crystal	space group	case	observed	theory	result
Y4GeBiSe2	No. 74	-	-	r2SCAN	a-axis lattice constant 8.407 Å; length of lattice vector b 8.442 Å; length of lattice vector c 11.92 Å; calculated density 6.241 g/cm³; mean NN distance 2.936 Å; shortest Y nearest-neighbour distance 2.886 Å
Nb2Se3	No. 11	+2.4% (100) biaxial strain	Nb2Se3 (P21/m): a = 6.503, b = 3.434, c = 9.215 Å (diffraction, on the paper's own axes); unstrained Nb2Se3 (Mo2S3 type, P21/m): density 7.012 g/cm³ (X-ray density, X-ray diffraction)	r2SCAN	a-axis lattice constant 6.537 Å; length of lattice vector b 3.554 Å; length of lattice vector c 9.506 Å; calculated density 6.582 g/cm³; mean NN distance 2.584 Å; shortest Se nearest-neighbour distance 2.516 Å
ordered Fe2Si1.5Ge1.5	No. 21	uniaxially strained by -1.5% along [001]	-	r2SCAN	a-axis lattice constant 7.629 Å; length of lattice vector b 7.669 Å; length of lattice vector c 8.504 Å; calculated density 7.016 g/cm³; mean NN distance 2.249 Å; shortest Fe nearest-neighbour distance 2.225 Å
calcium squarate	No. 141	-	a = 6.878, c = 10.201 Å (SrADC type, tetragonal, 300 K, X-ray diffraction)	HSE06	a-axis lattice constant 6.936 Å; length of lattice vector c 10.24 Å; calculated density 2.050 g/cm³; mean NN distance 1.367 Å
Sn2PtS3Se3	No. 156	-	-	HSE06+D3	a-axis lattice constant 3.687 Å; length of lattice vector c 17.74 Å; calculated density 6.088 g/cm³; mean NN distance 2.548 Å; shortest Se nearest-neighbour distance 2.480 Å; longest Se bond length in the first coordination shell 2.664 Å
Ba3SrTaNbO9	P3m1	+3% biaxial strain in the (0001) plane	-	HSE06	a-axis lattice constant 6.116 Å; length of lattice vector c 7.390 Å; calculated density 6.364 g/cm³; mean NN distance 2.180 Å; shortest Ba nearest-neighbour distance 2.875 Å; longest Ba bond length in the first coordination shell 3.063 Å
B4NP2As	Pmm2	at 3 GPa	-	r2SCAN+D3(BJ)	a-axis lattice constant 3.072 Å; length of lattice vector b 6.586 Å; length of lattice vector c 5.355 Å; calculated density 2.975 g/cm³; mean NN distance 1.706 Å; shortest P nearest-neighbour distance 1.732 Å
AgAu5In4Sb4	P-1	+1.5% biaxial strain in the (100) plane	-	r2SCAN	a-axis lattice constant 6.802 Å; length of lattice vector b 6.974 Å; length of lattice vector c 8.359 Å; calculated density 9.885 g/cm³; mean NN distance 2.760 Å; shortest In nearest-neighbour distance 2.789 Å
lead metastannate	No. 140	-1.5% (001) biaxial strain	unstrained PbSnO3 (phase not stated): density 8.1 g/cm³	HSE06	a-axis lattice constant 5.621 Å; length of lattice vector c 8.365 Å; calculated density 9.396 g/cm³; mean NN distance 2.160 Å; shortest Pb nearest-neighbour distance 2.616 Å; longest Pb bond length in the first coordination shell 2.811 Å
C13H9NSe	No. 19	-	a = 5.888, b = 8.761, c = 20.308 Å (163 K, diffraction, on the paper's own axes)	r2SCAN+D3(BJ)	a-axis lattice constant 5.797 Å; length of lattice vector b 8.732 Å; length of lattice vector c 19.88 Å; calculated density 1.704 g/cm³; mean NN distance 1.175 Å; shortest C nearest-neighbour distance 1.081 Å
Nb8V	No. 139	uniaxially strained by -1.6% along [001]	-	r2SCAN	a-axis lattice constant 9.870 Å; length of lattice vector c 3.219 Å; calculated density 8.412 g/cm³; mean NN distance 2.789 Å; shortest Nb nearest-neighbour distance 2.771 Å; longest Nb bond length in the first coordination shell 3.341 Å
V2Re7	P-3m1	-	-	r2SCAN	a-axis lattice constant 4.337 Å; length of lattice vector c 7.959 Å; calculated density 18.00 g/cm³; mean NN distance 2.595 Å; shortest V nearest-neighbour distance 2.560 Å; longest V bond length in the first coordination shell 2.655 Å
GaAlPAs	No. 25	under 3 GPa pressure	-	PBEsol	a-axis lattice constant 3.886 Å; length of lattice vector b 3.889 Å; length of lattice vector c 5.493 Å; calculated density 4.052 g/cm³; mean NN distance 2.365 Å; shortest Ga nearest-neighbour distance 2.351 Å
TiRh4Zn2Ge	P4/mmm	-	-	r2SCAN	a-axis lattice constant 4.210 Å; length of lattice vector c 6.138 Å; calculated density 10.12 g/cm³; mean NN distance 2.592 Å; shortest Ti nearest-neighbour distance 2.631 Å; longest Ti bond length in the first coordination shell 2.631 Å
MnAu8Cu2	C2/m	-0.75% biaxial strain in the (100) plane	-	PBEsol	a-axis lattice constant 14.28 Å; length of lattice vector b 4.007 Å; length of lattice vector c 6.334 Å; calculated density 16.84 g/cm³; mean NN distance 2.723 Å; shortest Au nearest-neighbour distance 2.676 Å
Ir2TeSeF2	No. 156	P3m1 ordering, 50% unlike pairs	-	r2SCAN+rVV10	a-axis lattice constant 3.576 Å; length of lattice vector c 9.499 Å; calculated density 9.929 g/cm³; mean NN distance 2.386 Å